Task: estimate the r2SCAN+rVV10 result for rhombohedral S (space group R-3).
Answer: volume 23.1 Å³ per atom
In experiments on it, the volume is 23.56 Å³/atom (183 K, diffraction).

Q: What does r2SCAN meta-GGA give for orthorhombic Ni<sub>2</sub>Si?
A: The isotropic shear modulus is 73.1 GPa, the isotropic Young's modulus is 197 GPa, the isotropic Poisson's ratio is 0.347, the elastic constant C11 is 250 GPa, the elastic constant C12 is 160 GPa and the elastic constant C13 is 158 GPa.
As measured, it has a Young's modulus of 160.88 GPa.